Calculations on Pd2Au4In3 (C2/c, monoclinic) with PBEsol yield a volume of 17.8 Å³ per atom.
Calculations on Y2CuSe (Cmcm, orthorhombic) with r2SCAN yield a volume of 23.0 Å³ per atom.
With HSE06, we obtain for the neutral Va_S defect in AuAlS2 (P42/m, tetragonal) (supercell of 32 atoms) a theoretical widest gap near the Fermi level of 3.691 eV and a theoretical gap between filled and empty levels of 3.691 eV.
Calculations on a (010)-oriented NbPtSi surface (Pnma, orthorhombic) (slab thickness = 5.7 Å) with r2SCAN+SOC yield a density of states within about 0.2 eV of the Fermi level of 0.763 states/eV per atom.
Calculations on ordered In0.8Al0.2N (Cm, monoclinic) with LDA (remark: doubtful: it includes the strain energy of another functional's geometry) yield a formation energy of -0.48 eV per atom.
With r2SCAN, we obtain for the neutral Y_Ga defect in Y2GaSi2 (P4/mbm, tetragonal) (supercell of 30 atoms) a mean outward shift of the defect site's first shell of neighbours of 0.006 Å and a largest shift of a host atom of 0.108 Å.
Calculations on the Sn_Mg defect in SrMgAu2Ga2 (P-3m1, trigonal) (1 out of 9) with PBEsol (remark: doubtful) yield a substitution energy of 1.02 eV.
Calculations on the Sn_P defect in BaAu2P4 (Fddd, orthorhombic) (1 out of 16) with HSE06 (remark: doubtful: it includes the strain energy of another functional's geometry) yield a substitution energy of 1.30 eV.
Calculations on the neutral Va_In defect (site 1 of 3) in ordered In0.875Al0.125As (I-4m2, tetragonal) (32 atoms per supercell, pure elements as reference) with HSE06 (remark: doubtful: it includes the strain energy of another functional's geometry) yield a formation energy of 4.26 eV.
Calculations on Sn substituting for Pt in L11 PtCu (R-3m) (25% Sn) with r2SCAN yield a lattice constant a of 2.749 Å, a lattice constant c of 13.06 Å, a mean distance from the doped site to its 12 nearest neighbours of 2.721 Å and a change in volume per atom of 4.625 %.
With r2SCAN, we obtain for C40 CrSi2 (P6222) a theoretical widest gap near the Fermi level of 0.575 eV and a theoretical gap between filled and empty levels of 0.575 eV. When it is measured, the band gap is 0.4 eV (hexagonal C40, quoted from earlier experiments).
With optB88-vdW, we obtain for a neutral Ca vacancy in Ca2AgGa6Sn (P-4m2) (30-atom cell, from the pure elements) (remark: doubtful: it includes the strain energy of another functional's geometry) a formation energy of 2.18 eV.
With LDA, we obtain for a (110)-oriented FeNiCu2 surface (P4mm, tetragonal) (slab thickness = 7.1 Å) a work function of 4.91 eV.
Calculations on the (110) surface of NaCaP (F-43m) (9.5 Å film) with r2SCAN+D3(BJ) yield a surface energy of 0.80 J/m².
Calculations on CsRbAg6Te4 (C2/m) with SCAN+rVV10 yield a volume of 35.4 Å³ per atom.
Calculations on a (100)-oriented Zr6MoAg surface (C2/m, monoclinic) (slab thickness = 4.7 Å) with r2SCAN+SOC (remark: doubtful: it includes the strain energy of another functional's geometry) yield a surface energy of 1.54 J/m².